Simulation summary

crystal & space group & case & theory & remark & average volume per atom [Å³/atom] & lab value \\
\hline
Li3 Sc4 Zn1 & P4/mmm & - & optB88-vdW & - & 20.0 & - \\
Ca1 Co7 O12 & Im$\bar{3}$ & - & DFT-PBEsol & not the ground state & 8.7 & - \\
Au1 La1 O8 S1 Se1 & P3m1 & - & SevenNet-l3i5 (machine-learned potential) & - & 16.7 & - \\
Cr8 Ru1 & I4/mmm & -3% biaxial strain in the (001) plane & MACE-MPA-0 (machine-learned potential) & - & 11.6 & - \\
Al2 As5 Ga2 In3 N2 & Cm & - & DFT-r2SCAN & - & 20.9 & - \\
Cu5 V1 & Cmmm & - & N12 & - & 12.1 & - \\
mu-Nb$_{7}$Co$_{6}$ & - & at 4 GPa & DFT-r2SCAN & - & 13.8 & - \\
Pb5CdSe3Te3 & P3m1 & - & DFT-PBEsol & - & 29.7 & - \\
Ce2 Fe1 Ge4 & Amm2 & +2% uniaxial strain along [100] & MACE-MPA-0 (machine-learned potential) & - & 20.6 & - \\
Co2 Ga4 Ni1 Y1 & R$\bar{3}$m & - & SevenNet-l3i5 (machine-learned potential) & - & 15.1 & - \\
D024 TiNi$_{3}$ & - & - & MEAM (force field) & - & 12.0 & volume 11.67 Å³/atom (diffraction) \\
Ag1 Cu1 In2 S3 Te1 & Cm & - & MACE-MPA-0+D3(BJ) (machine-learned potential) & - & 24.6 & - \\
C1 Si3 Sn4 & Amm2 & +1% biaxial strain in the (001) plane & PET-MAD-S 1.6 (machine-learned potential) & - & 24.5 & - \\
HfSnS2Te2 & Imma & -2.4% biaxial strain in the (001) plane & DFT-r2SCAN & - & 27.4 & - \\
Al3 Mo2 Nb4 & P$\bar{3}$m1 & - & MS1 & - & 16.5 & - \\
tetradymite-type Sb2SeTe2 & R-3m & - & r2SCAN+D3(BJ) & - & 30.8 & volume 30.32 Å³/atom (302 K, diffraction) \\